First-principles data

According to rev-vdW-DF2, ZrPtS2Te2 (space group P3m1) (remark: without LO-TO splitting) has a maximum zone-center phonon frequency (no LO-TO splitting) of 299 cm⁻¹.
According to DFT (r2SCAN), V4NiPd (space group Cmmm) (+3% biaxial strain in the (001) plane, other dimensions held) (remark: without LO-TO splitting) has a maximum zone-center phonon frequency (no LO-TO splitting) of 277 cm⁻¹.
According to DFT (r2SCAN), W₄Mo (space group Fmmm, No. 69) (+0.8% strain applied along the [010] axis) (remark: without LO-TO splitting) has a maximum zone-center phonon frequency (no LO-TO splitting) of 240 cm⁻¹.
At the DFT-PBEsol level, ZnS (zinc(II) sulfide) (space group P3m1, No. 156) (under biaxial strain of +1.6% in the (0001) plane) (remark: without LO-TO splitting) shows a maximum zone-center phonon frequency (no LO-TO splitting) of 332 cm⁻¹. Experiment gives unstrained ZnS (F-43m) a highest zone-centre phonon of 276.9 cm⁻¹ (inelastic neutron scattering at room temperature).